Calculations on ScZr2Nb2Mn4Fe4Al2 (I-4) with r2SCAN meta-GGA (remark: the magnetic order is undecided) yield a largest atomic moment of 3.04 μB, a magnetisation of 0.03 T, a size of the spin polarisation at Fermi level of 2 % and a lead of parallel spins over the best other order of -10.7 meV per magnetic atom. With r2SCANh, we obtain for CsCl-type cesium iodide a formation energy of -1.81 eV/atom. When it is measured, the formation enthalpy is -337 kJ/mol (298 K). With r2SCAN meta-GGA, we obtain for TiCrAs (Pnma) a calculated band gap of 0.00 eV. With r2SCAN meta-GGA, we obtain for Sr3TaO5 (P-3) a volume of 17.9 Å³/atom. Calculations on the (001) surface of Ni3Pd4 (I4/mmm) with r2SCAN meta-GGA yield a surface energy of 1.61 J/m2. With r2SCAN meta-GGA, we obtain for Al2SnSi2 (I41/amd) a magnetic moment of 0.00 μB/atom. With r2SCAN meta-GGA, we obtain for Ag2TiO3 (Cmc21) an electronic permittivity by r2SCAN of 4.93. With r2SCAN meta-GGA, we obtain for NiZrN2 (C2/m) a density of 6.72 g/cm³, a cohesive energy of 5.85 eV/atom and a states at Fermi level of 0.037 per eV per atom. With r2SCAN+rVV10, we obtain for Al2ZrS5 (C2/m) a density of 3.32 g/cm³, an energy above competing phases of 17 meV/atom and a cohesive energy of 5.05 eV/atom. Calculations on Ba2CaC6O6N6 (R-3) with r2SCAN meta-GGA yield a density of 3.63 g/cm³, an energy above competing phases of -16 meV/atom and a cohesive energy of 6.03 eV/atom. With r2SCAN meta-GGA, we obtain for Ru3Ge2 (P21) a volume of 14.1 Å³/atom. With HSE06 hybrid DFT, we obtain for Cs2Fe2HfO3(PO4)2 (R32) a calculated band gap of 4.55 eV. Calculations on Li9La2As5 (P63mc) with r2SCAN meta-GGA yield a formation energy of -1.06 eV/atom. Calculations on RhC2O5 (Pca21) with HSE06+D3 yield a calculated least direct gap of 2.76 eV and a density of 3.18 g/cm³. Calculations on the MgNb2N4(310) surface (Fd-3m) with r2SCAN meta-GGA yield a surface energy of 1.49 J/m2. Calculations on BaNiTe3 (P21/m) with r2SCAN+rVV10 yield a density of 6.21 g/cm³, an energy above competing phases of 86 meV/atom, a cohesive energy of 3.84 eV/atom and a states at Fermi level of 0.36 per eV per atom. Calculations on CoNi2In5 (C222) with r2SCAN meta-GGA yield a volume of 18.1 Å³/atom. Calculations on ordered Sn0.5Ge0.5Se (Pmc21) with r2SCAN+rVV10 yield a formation energy of -0.34 eV/atom. With r2SCAN meta-GGA, we obtain for Sr2SnWO6 (P-3) a magnetic moment of 0.00 μB/atom. With r2SCAN meta-GGA, we obtain for the chalcopyrite ZnGeSb2(211) surface (I-42d) a surface energy of 0.60 J/m2. With r2SCAN+rVV10, we obtain for NbVO4F2 (P1) a calculated least direct gap of 2.31 eV. With r2SCAN meta-GGA, we obtain for MgAl2Se4 (P-3m1) a volume of 24.6 Å³/atom. Calculations on AlF3 (Cmcm) with r2SCAN meta-GGA yield a volume of 12.2 Å³/atom. In the lab, it shows a volume of 12.36 Å³/atom (diffraction). Calculations on YAlO3 (Imma) with r2SCAN meta-GGA yield a density of 5.38 g/cm³, an energy above competing phases of 25 meV/atom and a cohesive energy of 6.86 eV/atom. Measurements on YAlO3 (perovskite, Pnma) find a density of 5.35 g/cm³ (from unit-cell volume).